DFT results

| formula | symmetry | system | measured | theory | remark | result |
|---|---|---|---|---|---|---|
| ordered Sn0.25Si0.75O2 | P3m1 | - | - | DFT-PBE | doubtful: it includes the strain energy of another functional's geometry | ΔEf -2.35 eV/atom |
| ScSbSe2Te | - | 2D sheet | - | DFT-PBE | - | calculated lowest direct bandgap 0.641 eV |
| CaF2 | Fm-3m | +2.4% biaxial strain in the (001) plane, other dimensions held | unstrained CaF2 (Fm-3m): smallest direct gap = 12.1 eV (far-UV reflectance) | rev-vdW-DF2 | - | calculated lowest direct bandgap 6.895 eV |
| Ge2CSe6 | C222 | pressurized to 4.5 GPa | - | DFT-PBE | - | volume per atom 27.6 Å³ per atom |
| PtCoNi6 | P4/mmm | - | - | DFT-PBEsol | - | density of electronic states g(E) within roughly 0.2 eV on either side of the Fermi level 1.434 states/eV per atom; spin polarization near the Fermi level -71.74 %; largest local magnetic moment (spin contribution) 1.811 Bohr magnetons |
| HfZrTi2O8 | C222 | ε_biax = +2% in the (100) plane | - | CHGNet 0.3.0 (machine-learned potential) | - | volume per atom 13.3 Å³ per atom |
| SnGe | F-43m | - | - | GFN1-xTB (tight binding) | - | volume per atom 28.3 Å³ per atom |
| PbSiC2 | P3m1 | - | - | SevenNet-l3i5 (machine-learned potential) | - | ΔEf 0.83 eV/atom |
| Ti3MoSi3Ge | Pm | -3% uniaxial strain along [100] | - | DFT (r2SCAN) | - | maximum first-shell bond length around germanium 2.884 Å; average Poisson strain 0.697 % |
| Cd5Sn | R32 | - | - | DFT-PBEsol | - | volume per atom 21.9 Å³ per atom |
| GaAlBN3 | P3m1 | pressurized to 5 GPa | - | DFT-PBEsol | - | length of lattice vector a 2.940 Å; lattice constant c 7.263 Å; crystal density 4.567 g/cm^3; nearest-neighbor distance averaged over all atoms 1.722 Å; shortest bond length from N to its first coordination sphere 1.508 Å; maximum first-shell bond length around nitrogen 1.920 Å |
| ZrSiO4 (zirconium orthosilicate) | P63mc | ε_biax = +3% in the (0001) plane | unstrained ZrSiO4 (amorphous): band gap = 6.0 eV | DFT-PBE | - | calculated band gap 4.79 eV |
| Ru3Ag | Immm | - | - | PET-MAD-S 1.6 (machine-learned potential) | - | volume per atom 14.9 Å³ per atom |
| ordered Sn0.5Si0.5O2 | P-421m | (001) plane strained biaxially by +1.5%, remaining dimensions unchanged | - | PBE+D3 | - | electron effective mass m* 0.25 m_0 |
| WRuO4 | Cmmm | ε_biax = +1% in the (010) plane | - | DFT-PBE | - | density of electronic states g(E) within roughly 0.2 eV on either side of the Fermi level 0.487 states/eV per atom; strain energy per atom 4.401 meV atom⁻¹; ⟨σ∥⟩ (tension positive) 5.874 GPa |
| InAlO3 | R-3c | - | - | DFT-PBEsol | - | calculated band gap 2.09 eV |